Formula & Symmetry & System & Theory & Remark & Result & experiment \\
\hline
zinc-blende InP & F-43m & +3.6% shear strain between [001] and [110] & r²SCAN & without LO-TO splitting & highest-frequency Γ mode without LO–TO splitting 299 cm^-1 & unstrained InP (zincblende, F-43m): highest zone-centre phonon 308.2 cm⁻¹ (4.2 K, quoted from earlier work) \\
KCO$_{2}$H & Cmcm & - & PBEsol & - & static dielectric constant ε$_{0}$ 6 & - \\
HfTi$_{2}$Fe$_{2}$OsAl$_{6}$ & Cm & - & PBEsol & - & atomic volume 14 A^3/atom & - \\
Rb2Ag2TiSe4 & C222 & on the lattice of K2Ag2TiSe4 & PBEsol & without LO-TO splitting & highest-frequency Γ mode without LO–TO splitting 327 cm^-1 & - \\